First-principles data

Within PBE0@PBE, zinc metasilicate in Ibam, #72 is found to have a theoretical smallest direct gap of 6.388 eV.
Y<sub>2</sub>LuO<sub>4</sub>Cl in P4/mmm, #123 was studied in HSE06@PBE, where its theoretical smallest direct gap equals 3.842 eV.
KCsTeCl<sub>6</sub> in F-43m, #216 (+4.5% biaxial strain in the (111) plane, other dimensions held) was studied in DFT-PBE, where its theoretical smallest direct gap equals 2.856 eV.
Experimentally, unstrained PbSe0.5Te0.5 (alloy, Fm-3m) has a band gap of 0.3 eV (300 K, optical gap). Within DFT-PBEsol, Pb<sub>2</sub>SeTe in P4mm, #99 (+1% uniaxial strain along [001], other dimensions held) is found to have a theoretical smallest direct gap of 0.463 eV.
Within PBE+D4, La<sub>8</sub>N<sub>4</sub>S<sub>3</sub>Se<sub>3</sub> in Pm, #6 (-2.25% biaxial strain in the (001) plane) is found to have a theoretical smallest direct gap of 1.383 eV.
Measurements on ZnS (F-43m) find a band gap of 3.66 eV (zincblende, 300 K). Within DFT-PBEsol, zinc-blende ZnS in F-43m is found to have a theoretical smallest direct gap of 2.094 eV.
B<sub>3</sub>PAsSb in P3m1, #156 was studied in mBJ, where its theoretical smallest direct gap equals 2.000 eV.
Within HSE06@PBE, B<sub>6</sub>N<sub>5</sub>P in R32, #155 is found to have a theoretical smallest direct gap of 2.800 eV.
Within HSE06@PBE, Bi<sub>2</sub>AuAgK<sub>4</sub> in C2/m, #12 (-0.5% biaxial strain in the (100) plane) is found to have a theoretical smallest direct gap of 1.692 eV.
When BaS (Fm-3m) is measured, the smallest direct gap is 3.94 eV (NaCl structure, 2 K, at X). Within HSE06@PBE, rock salt barium monosulfide is found to have a theoretical smallest direct gap of 3.276 eV.
Experiment gives BN (hexagonal (layered), P63/mmc) a smallest direct gap of 6.42 eV (film, 300 K, photocurrent excitation spectroscopy). Within rSCAN, h-BN in P63/mmc (+1.5% shear strain between [11-20] and [1-100]) is found to have a theoretical smallest direct gap of 4.078 eV.
Within HSE06@PBE, SiCO<sub>4</sub> in P2, #3 (+1.5% biaxial strain in the (001) plane) is found to have a theoretical smallest direct gap of 8.496 eV.
Within DFT-HSE06, TiPbCaSrO<sub>6</sub> in I-4, #82 (-1.5% biaxial strain in the (001) plane) is found to have a theoretical smallest direct gap of 3.211 eV.
Within HSE06@PBE, Ge<sub>3</sub>Si<sub>3</sub>N<sub>8</sub> in Pm, #6 (-1.5% uniaxial strain along [100]) is found to have a theoretical smallest direct gap of 4.702 eV.
AlTaO4 in C2/m (-0.75% biaxial strain in the (001) plane) was studied in DFT-PBE, where its theoretical smallest direct gap equals 4.397 eV.
Within DFT-PBEsol, TaAu<sub>3</sub>S<sub>2</sub>Te<sub>2</sub> in Cmm2, #35 (-1.6% biaxial strain in the (010) plane) is found to have a theoretical smallest direct gap of 1.194 eV.
GaScO<sub>3</sub> in P6<sub>3</sub>/mmc, #194 was studied in DFT-PBEsol, where its theoretical smallest direct gap equals 2.997 eV.
HfGeO4 in P-4m2 was studied in GW (G0W0@LDA), where its theoretical smallest direct gap equals 2.409 eV.
Experimentally, HfO2 (monoclinic, P21/c) has a smallest direct gap of 5.61 eV (powder, 300 K, diffuse reflectance). tetragonal hafnium(IV) oxide was studied in DFT-r2SCAN, where its theoretical smallest direct gap equals 5.369 eV.
In experiments on CdLa2S4 (alloy, I-43d), the band gap is 2.6 eV (300 K, optical). Within HSE03, CdLa<sub>2</sub>S<sub>4</sub> in I-42d, #122 is found to have a theoretical smallest direct gap of 2.507 eV.
Within DFT-HSE06, Ga<sub>3</sub>InS<sub>4</sub> in P3m1, #156 is found to have a theoretical smallest direct gap of 2.201 eV.
LiSbS<sub>2</sub> in R-3m, #166 (+1% uniaxial strain along [11-20]) was studied in LAK, where its theoretical smallest direct gap equals 1.447 eV.
Within mBJ, Sc3AlGaN5 in Cm is found to have a theoretical smallest direct gap of 2.295 eV.
Within HSEsol, a sheet of BiSbSeTe2 is found to have a theoretical smallest direct gap of 1.423 eV.